First-principles data

With r²SCAN, we obtain for the (010) surface of WGeSi (Cmmm) (4.0 Å film) a calculated band gap of 0.00 eV.
Calculations on half-Heusler MgCuSn (110) (t_film = 6.5 Å) with GGA-PBEsol yield a calculated band gap of 0.00 eV.
Calculations on the (112̄0) surface of hexagonal hafnium molybdenum nitride (HfMoN₂) (P6̄m2) (t_film = 9.0 Å) with GGA-PBE yield a work function of 2.80 eV.
Calculations on PbSi2Ge3 (Imm2) with AM05 yield a density of states within about 0.2 eV of the Fermi level of 0.063 states/eV per atom.
Calculations on NiAs-type PtSb (101̄0) (t_film = 7.3 Å) with WC yield a density of states within about 0.2 eV of the Fermi level of 0.743 states/eV per atom.
Calculations on the (110) surface of rock-salt CaSe (Fm-3m) (12.5 Å film) with r²SCAN yield a mean distance to the nearest neighbour of 2.894 Å, a distance between the film's outermost nuclei of 10.59 Å and a shortest distance between two atoms of 2.838 Å.
With GGA-PBE, we obtain for the (100) surface of tetragonal gallium aluminum arsenide (GaAl₂As₃) (I4̄m2) (t_film = 10.1 Å) an electron affinity of 4.44 eV.
Calculations on monoclinic ordered Sc₀.₆In₀.₄N (100) (C2/m) (t_film = 4.7 Å) with GGA-PBEsol yield a work function of 3.95 eV.
Calculations on an As dopant on a S site (site 2 of 3) in trigonal HfSnS₃Se (P3m1) (substitution level 1/12) with optB88-vdW (remark: doubtful: it includes the strain energy of another functional's geometry) yield a substitution energy of 2.94 eV.
With Stillinger-Weber (force field), we obtain for a sheet of W3Te4S2 a highest zone-centre vibration of the computed cell of 455.1 cm⁻¹.
With GGA-PBE, we obtain for a freestanding sheet of germanium(II) iodide (GeI₂) an ionization potential of 5.97 eV.
With vdW-DF-cx, we obtain for trigonal GaBN₂ (112̄0) (P3m1) (t_film = 7.2 Å) a calculated band gap of 2.07 eV.
With LDA, we obtain for a freestanding sheet of monoclinic TaPtAs₂Br₂ (Pm) (1 layer thick) (remark: doubtful) a work function of 5.18 eV.
Calculations on monoclinic ordered Ge₀.₂₅Si₀.₇₅O₂ (C2) with BLYP yield a hole mass (harmonic mean over directions) of 2.449 m_e.
Calculations on tetragonal Al₄SbAs₂P (P4̄2m) with PBE+SOC yield a hole mass (harmonic mean over directions) of 0.219 m_e.
Calculations on cubic ordered Mg₀.₇₅Cd₀.₂₅O (Pm3̄m) with CHGNet 0.3.0 (machine-learned potential) yield a shear modulus (Hill average) of 48.38 GPa, a Young's modulus (Hill average) of 129.5 GPa, an energy of mixing from CdO and MgO in the Fm-3m structure of 130.7 meV/atom, a Poisson's ratio (Hill average) of 0.338, a longitudinal speed of sound in a polycrystal of 6.474 km/s and a transverse speed of sound in a polycrystal of 3.203 km/s.
Calculations on a F dopant on an O site (site 3 of 4) in orthorhombic ordered Mg₀.₈₇₅Zn₀.₁₂₅O (Cmmm) (substitution level 1/16) with LDA yield a substitution energy of 2.50 eV.
Calculations on a neutral H interstitial in HfTaC2 (R-3m) (28-atom cell, from the pure elements) with MACE-MPA-0 (machine-learned potential) yield a formation energy of 1.19 eV.
With r²SCAN, we obtain for In substituting for Si (next to 3 Ge, 5 Mo and 2 Si) in Mo2GeSi3 (Amm2) (16.7% In) a density of states within about 0.4 eV of the Fermi level of 0.259 states/eV per atom.
In the lab, GaTe (C2/m) shows a band gap of 1.67 eV (nanostructure, 4 layers, room-temperature photoluminescence peak). Calculations on a freestanding sheet of monoclinic gallium monotelluride (2L) with HSE06@PBE yield a calculated band gap of 1.78 eV.
With PET-OMAD-S (machine-learned potential), we obtain for orthorhombic LaGeSi (F222) a volume of 22.0 Å³ per atom.
With r²SCAN, we obtain for the (001) surface of orthorhombic titanium(II) selenide (TiSe) (Pnma) (t_film = 15.7 Å) a density of states within about 0.2 eV of the Fermi level of 0.654 states/eV per atom.
With HSE06@PBE, we obtain for rhombohedral ordered Mg₀.₅Zn₀.₅O (112̄0) (R3m) (t_film = 9.7 Å) an electron affinity of 3.39 eV.
Calculations on the (101) surface of CoSn2 (I4/mcm) (10.2 Å film) with GGA-PBEsol yield a surface energy of 0.94 J/m².